formula, symmetry, system, theory, remark, result, observed
YCo2GeAs, "Fmm2, orthorhombic", -, GGA-PBEsol, -, volume per atom 15.3 Å³/atom, -
Mg4RhAg, "P4/mmm, tetragonal", at 1.5 GPa, HSE, -, calculated energy band gap 0.00 eV, -
Ti2Ru, "P4/mmm, tetragonal", -, HSE, doubtful: it includes the strain energy of another functional's geometry, formation energy per atom -0.64 eV/atom, -
Zn3Cd2In2S8, "F222, orthorhombic", -3.6% biaxial strain in the (001) plane, HSE, -, frequency of the lowest Γ-point optical mode (negative values denote imaginary frequencies) 38.88 cm-1, -
ZrV2Al2, "P4/mbm, tetragonal", -, GGA-PBEsol, without LO-TO splitting, maximum zone-center phonon frequency (no LO-TO splitting) 461 cm-1, -
YSc2Rh3, "P4/mmm, tetragonal", -, SCAN, -, formation energy per atom -1.05 eV/atom, -
RbBrF6, R-3m, -, PET-MAD-S 1.6 (machine-learned potential), -, volume per atom 16.4 Å³/atom, -
Sc6TeSe12, "R-3, rhombohedral", -, SevenNet-0 (machine-learned potential), -, frequency of the lowest Γ-point optical mode (negative values denote imaginary frequencies) 43.28 cm-1, -
MgLu2IrO6, "R-3, rhombohedral", -, PBEsol+SOC, -, average DOS within approximately ±0.2 eV of the Fermi level 0.402 states/eV per atom; largest atomic spin magnetic moment 0.261 Bohr magnetons; max. abs. orbital moment on a single atom 0.302 Bohr magnetons, -
InAl3As2SbP, "Pm, monoclinic", -, PET-MAD-S 1.6 (machine-learned potential), -, volume per atom 25.2 Å³/atom, -
Sr4Mn4Sn3Ge, "I4mm, tetragonal", -, GGA-PBEsol, not the ground state, mass density 5.429 g/cm^3; nearest-neighbor distance averaged over all atoms 2.842 Å; unit-cell parameter a 6.443 Å; lattice constant c 14.72 Å; mean bond length at the Sn site for 4-fold coordination 2.742 Å; mean bond length at the Ge site for 4-fold coordination 2.541 Å, -
Ca3WO6, P21/c, +0.75% shear strain between [100] and [010], r²SCAN, -, static dielectric constant κ 24.0, "unstrained Ca3WO6 (P21/c): static permittivity = 15.3 (polycrystal, microwave dielectric measurement)"